B3 aluminum antimonide by PET-OMat, Reuss's bound at 300 K, on a structure that the potential relaxed and DFT didn't => bulk modulus 48 GPa; vs experiment: bulk modulus 58 GPa (zincblende)
Fe7C3 (Pnma) by DFT-PBE => bulk modulus 244 GPa; vs experiment: Fe7C3 (hexagonal, ferromagnetic, P63mc): bulk modulus 201 GPa (300 K, powder XRD in diamond-anvil cell and multi-anvil press)
bcc cesium by r²SCAN+D3 => bulk modulus 2 GPa; vs experiment: bulk modulus 2 GPa (298 K, isothermal)
Ag (Fm-3m) by optB86b-vdW => bulk modulus 107 GPa; vs experiment: bulk modulus 100.7 GPa (300 K)
rhombohedral bismuth by r²SCAN+rVV10 => bulk modulus 35 GPa; vs experiment: bulk modulus 31.5 GPa (I)
antiferroelectric potassium cyanide by revPBE, Reuss's bound, as under hydrostatic pressure => bulk modulus 11 GPa; vs experiment: KCN (cubic, Fm-3m): bulk modulus 14.3 GPa (single crystal, 298 K, derived from single-crystal elastic constants)
tetragonal trinickel phosphide by DFT-PBEsol => bulk modulus 230 GPa; vs experiment: bulk modulus 195 GPa (schreibersite, 298 K, isothermal, 3rd-order Birch-Murnaghan fit, powder and single-crystal data combined, synchrotron XRD compression)
zircon-type cerium vanadate by HSE06, Reuss's bound, as under hydrostatic pressure => bulk modulus 112 GPa; vs experiment: bulk modulus 118.9 GPa (zircon, high-pressure powder XRD)
chalcopyrite copper gallium telluride by optB88-vdW => bulk modulus 48 GPa; vs experiment: bulk modulus 51.5 GPa (from speeds of sound)
α-quartz-type gallium arsenate (P3₁21, No. 152) by revPBE => bulk modulus 34 GPa
orthorhombic manganese orthosilicate (Pnma, No. 62) by vdW-DF-cx => bulk modulus 123 GPa; vs experiment: bulk modulus 128.8 GPa (olivine, single crystal, 298 K, adiabatic, Hill average of single-crystal constants, resonance)
antifluorite diberyllium boride by hybrid DFT (HSE06) => bulk modulus 151 GPa; vs experiment: bulk modulus 152 GPa (ceramic, contains BeO and BeB2 impurities, some porosity)
Mn3Sn (P63/mmc) by PET-OMat, Reuss's bound at 300 K, on a structure that the potential relaxed and DFT didn't => bulk modulus 86 GPa; vs experiment: bulk modulus 64.5 GPa (hexagonal kagome, antiferromagnetic, single crystal, 300 K, resonant ultrasound spectroscopy)
rock-salt europium selenide by r²SCAN+rVV10, Reuss's bound at 300 K => bulk modulus 47 GPa; vs experiment: bulk modulus 48 GPa (cubic)
monoclinic arsenic telluride by DFT-PBEsol => bulk modulus 31 GPa; vs experiment: bulk modulus 24 GPa (powder, high-pressure X-ray diffraction)
eskolaite (chromia) by SCAN => bulk modulus 239 GPa; vs experiment: bulk modulus 232.5 GPa